Within optB88-vdW, monoclinic TaWS<sub>2</sub>Te<sub>2</sub> (space group No. 8) (+3% uniaxial strain along [010], other dimensions held) is found to have a theoretical band gap of 0.0 eV.
MgCdZn2O4 (space group Pmm2) (-2% biaxial strain in the (100) plane) was studied in HSE06@PBE, where its theoretical band gap equals 2.5 eV.
Within r²SCAN0, ZnSiN2 (space group P3m1) (at 9 GPa) is found to have a theoretical band gap of 3.1 eV.
Within HSE06@PBE, an isolated sheet of BiSbS<sub>3</sub> is found to have a theoretical band gap of 1.4 eV.
Within HSEsol, trigonal ordered ZrS<sub>1.5</sub>Se<sub>0.5</sub> (space group No. 156) is found to have a theoretical band gap of 1.2 eV.
Within PBE, monoclinic Li2ZrO3 (space group C2/c) (-0.5% biaxial strain in the (001) plane) is found to have a theoretical band gap of 3.9 eV. Measurements on unstrained Li2ZrO3 (C2/c) find a smallest direct gap of 5.5 eV (powder, UV-vis diffuse reflectance).
Within rev-vdW-DF2, trigonal InAlBN<sub>3</sub> (space group No. 156) (remark: doubtful: the gap is so narrow that the bands may be crossed or inverted) is found to have a theoretical band gap of 0.1 eV.
An isolated sheet of ordered W<sub>0.5</sub>Mo<sub>0.5</sub>S<sub>2</sub> was studied in HSE06, where its theoretical band gap equals 2.2 eV.
Within PBE0@PBE, cubic AlP (space group No. 216) (on the lattice of AlAs) is found to have a theoretical band gap of 3.2 eV. In the lab, unstrained AlP (F-43m) shows a band gap of 2.45 eV (300 K, indirect).
Within AM05, cubic antiperovskite Ca<sub>3</sub>PbO (+2% uniaxial strain along [110]) is found to have a theoretical band gap of 0.0 eV.
GeSi13 (space group R3) was studied in SCAN, where its theoretical band gap equals 0.8 eV.
Within BLYP, cubic ordered NaBr<sub>0.75</sub>Cl<sub>0.25</sub> (space group No. 221) is found to have a theoretical band gap of 4.3 eV.
trigonal Al<sub>3</sub>NP<sub>2</sub> (space group No. 156) (-3% biaxial strain in the (0001) plane) was studied in r2SCAN, where its theoretical band gap equals 0.3 eV.
rhombohedral ordered Sn<sub>0.2</sub>Si<sub>0.8</sub>C (space group No. 160) (+3% uniaxial strain along [11-20], other dimensions held) was studied in LDA, where its theoretical band gap equals 1.1 eV.
trigonal Ga<sub>2</sub>AlP<sub>3</sub> (space group No. 156) (+2% uniaxial strain along [0001]) was studied in GW (G0W0@PBE), where its theoretical band gap equals 2.1 eV.
trigonal ordered Hg<sub>0.5</sub>Mg<sub>0.5</sub>Se (space group No. 156) was studied in PBE+D3(BJ), where its theoretical band gap equals 0.0 eV.
Within HSE06@PBE, Ga3AlSe6 (space group Cm) is found to have a theoretical band gap of 1.3 eV.
Within PBEsol, trigonal BTaC<sub>2</sub> (space group No. 156) (on the lattice of BVC2) is found to have a theoretical band gap of 0.0 eV.
rhombohedral ordered In<sub>0.5</sub>Al<sub>1.5</sub>O<sub>3</sub> (space group No. 146) was studied in PBE, where its theoretical band gap equals 3.5 eV.
B2 ScMg was studied in PBEsol, where its theoretical band gap equals 0.0 eV.
Within PBEsol0, trigonal LaYSc<sub>2</sub>O<sub>6</sub> (space group No. 164) is found to have a theoretical band gap of 5.7 eV.
Within LDA, monoclinic ordered Ga<sub>1.5</sub>Al<sub>0.5</sub>O<sub>3</sub> (space group No. 8) (-1% uniaxial strain along [001]) is found to have a theoretical band gap of 2.7 eV. In the lab, Ga1.5Al0.5O3 (alloy, monoclinic beta, C2/m) shows a band gap of 5.15 eV (film, XPS energy loss onset).
HfSiO4 (space group P21) was studied in HSE06@PBE, where its theoretical band gap equals 6.4 eV. Measurements on HfSiO4 (amorphous) find a band gap of 6.0 eV.
orthorhombic MgSiN2 (space group Pna21) was studied in AM05, where its theoretical band gap equals 4.4 eV. In the lab, MgSiN2 (Pna21) shows a band gap of 5.6 eV (X-ray emission and absorption).